First-principles data

Ni6SnTe2(100) (space group I4mm), 7.5 Å slab by r2SCAN+SOC => computed band gap 0.00 eV
LaRhGe2(001) (space group Cmcm), 6.5 Å slab by HISS => computed band gap 0.00 eV
CuAuBi2Te6 (space group Cm) by mBJ => computed band gap 0.47 eV
ScMoO2(10-10) (space group R-3m), 4.4 Å slab by r2SCAN => computed band gap 0.00 eV
YbPdPb(10-10) (space group P-62m), 20.3 Å slab by PBEsol => computed band gap 0.00 eV
Ba2InO3F (space group P4/nmm), (100) surface, 8.3 Å film by sX-LDA => computed band gap 2.53 eV [lab value: bulk Ba2InO3F (P4/nmm): band gap = 4.28 eV (powder, diffuse reflectance)]
HgSnS(11-20) (space group P3m1), 5.9 Å slab by HSE12 => computed band gap 1.93 eV
CoSi(100) (space group Pnma), 10.6 Å slab by LDA => computed band gap 0.00 eV